formula & space group & case & theory & remark & result & measured \\
\hline
orthorhombic Tl₂OsCl₃Br₃ & Fmm2 & +2.4% isotropic strain within the (001) plane & DFT-PBEsol & - & mean atomic volume 27.2 A^3/atom & - \\
monoclinic SrZrCo₄Ge₄ & C2/m & - & PBE+D2 & - & DOS within ~0.2 eV of E_F 0.684 states/eV per atom & - \\
tetragonal Sr₃HfRuO₇ & I4mm & -0.8% isotropic strain within the (001) plane & MACE-MPA-0 (machine-learned potential) & - & mean atomic volume 14.1 A^3/atom & - \\
SnCd2Se2Te & P3m1 & - & DFT (LDA) & - & E_form -0.37 eV per atom & - \\
AsSbSeTe₂ & - & nanosheet & HSE03 & - & computed energy gap 0.93 eV & - \\
BaPbN2C2S2Cl2 & Pm & - & SevenNet-l3i5 (machine-learned potential) & - & E_form -0.75 eV per atom & - \\
tetragonal Cu₂HgSiSe₄ & I4̄ & - & PET-MAD-S 1.6 (machine-learned potential) & - & E_form -0.33 eV per atom & - \\
tetragonal BaPbTi₂O₆ & P4mm & - & DFT (r2SCAN) & doubtful & hole effective mass (harmonic mean over directions) 1.611 m0 & - \\
Hf2Zr2TiN5 & R-3m & +1% biaxial strain in the (0001) plane & DFT-PBE & - & DOS within ~0.2 eV of E_F 0.376 states/eV per atom; strain energy 3.371 meV/atom; average in-plane stress (σ_xx + σ_yy)/2 (tensile > 0) 4.423 GPa & - \\
PtSn2Nb2S10 & Cm & +3% shear strain between [001] and [010] & PBE+D3(BJ) & doubtful: the cells may differ in a second way, such as a distortion that only some of them made, so their differences needn't come from the stated change & mean nearest-neighbor separation 2.415 Å; maximum first-shell S–neighbour separation r_max 2.754 Å & - \\
ZrSn3Se8 & P-3m1 & - & DFT-PBE & - & computed energy gap 0.00 eV & - \\
orthorhombic In₂SbCl & Pmn2₁ & - & DFT-PBEsol & without LO-TO splitting & highest phonon wavenumber at q = 0 (without LO–TO splitting) 216 cm^-1 & - \\
hexagonal CuCd₄As₃ & P6̄m2 & at p = 6 GPa & DFT-PBEsol & - & unit-cell parameter a 4.656 Å; lattice parameter c 8.269 Å; ρ 7.895 g/cm^3; mean nearest-neighbor separation 2.701 Å; minimum first-shell distance around Cd 2.636 Å; maximum first-shell Cd–neighbour separation r_max 3.077 Å & - \\
Y2PdInSn4 & P4/mmm & -1.5% uniaxial strain along [110] & DFT-PBEsol & - & DOS within ~0.2 eV of E_F 0.481 states/eV per atom; strain energy 1.271 meV/atom; stress along the uniaxial loading direction (positive for tension) -1.236 GPa & - \\
SnF2Br2 & Cmmm & -1.2% biaxial strain in the (010) plane & rVV10 & without LO-TO splitting & highest phonon wavenumber at q = 0 (without LO–TO splitting) 442 cm^-1 & - \\
monoclinic GaAl₂P₃ & Cc & +1.2% isotropic strain within the (010) plane & DFT-PBE & - & unit-cell parameter a 6.824 Å; b 11.60 Å; lattice parameter c 6.825 Å; ρ 2.824 g/cm^3; mean nearest-neighbor separation 2.390 Å; minimum first-shell distance around Ga 2.395 Å & - \\
AgBP2S6 & - & sheet, +1.5% biaxial strain in its plane & DFT-PBE & - & conduction-band effective mass 0.66 m0 & - \\
monoclinic AuCo₄Al₅ & Cm & - & EAM (force field) & doubtful: it relaxed to a cell whose proportions differ from the given one's by over 8% & minimum optical phonon frequency ω_min at the Γ point (imaginary modes negative) -28.17 cm^-1 & - \\
cubic Ni & Im3̄m & - & r2SCAN+rVV10 & - & net spin moment 0.61 Bohr magnetons per atom & Ni (bcc, Im-3m): saturation moment per atom 0.52 μB (film under 3.5 nm thick on GaAs(001)) \\
3R-MoSe2 & R3m & +0.75% biaxial strain in the (0001) plane & PBE+D3(BJ) & - & unit-cell parameter a 3.308 Å; lattice parameter c 18.89 Å; ρ 7.062 g/cm^3; mean nearest-neighbor separation 2.533 Å; minimum first-shell distance around Se 2.532 Å; maximum first-shell Se–neighbour separation r_max 2.534 Å & unstrained MoSe2 (3-layer polytype, R3m): a = 3.292, c = 19.392 Å (powder); unstrained MoSe2 (hexagonal, P63/mmc): density 6.9 g/cm³ (298 K) \\
WReS4 & P-3m1 & - & optB86b-vdW & - & mean atomic volume 17.8 A^3/atom & - \\
PbSnO₂ & - & nanosheet & MS2 & - & hole effective mass (harmonic mean over directions) 3.849 m0 & - \\
trigonal AgPd & P3m1 & -2.4% isotropic strain within the (112̄0) plane & DFT-PBE & - & mean Fermi speed 4.141 10⁵ m/s; strain energy 10.23 meV/atom; average in-plane stress (σ_xx + σ_yy)/2 (tensile > 0) -3.879 GPa & - \\
tetragonal KCsClI & P4/mmm & - & DFT-PBEsol & - & conduction-band effective mass 0.40 m0 & - \\
trigonal MgGeN₂ & P3m1 & - & PET-OMat-S (machine-learned potential) & - & bulk modulus B 125 GPa & - \\
rhombohedral Al₅BN₆ & R3 & - & DFT-PBEsol & - & mean atomic volume 9.6 A^3/atom & - \\
NbAlC2 & P4/mmm & - & PET-OMat-S (machine-learned potential) & - & bulk modulus B 242 GPa & - \\
trigonal Ru₂Co & P3̄m1 & - & DFT-PBEsol & - & mean atomic volume 12.5 A^3/atom & - \\
monoclinic Co₂Ni₂SiGe & Pm & - & revPBE & doubtful: it includes the strain energy of another functional's geometry & E_form -0.29 eV per atom & - \\
orthorhombic Cs₃NiFeO₄ & Cmcm & - & PBE+U & - & highest spin moment of any atom 3.030 μ_B & - \\
CsRbAu2 & Fm-3m & - & DFT-PBEsol & - & mean atomic volume 31.9 A^3/atom & - \\
rhombohedral YAlO₃ & R3̄ & +0.5% isotropic strain within the (0001) plane & HSE06@PBE & - & computed minimum direct band gap 6.733 eV & - \\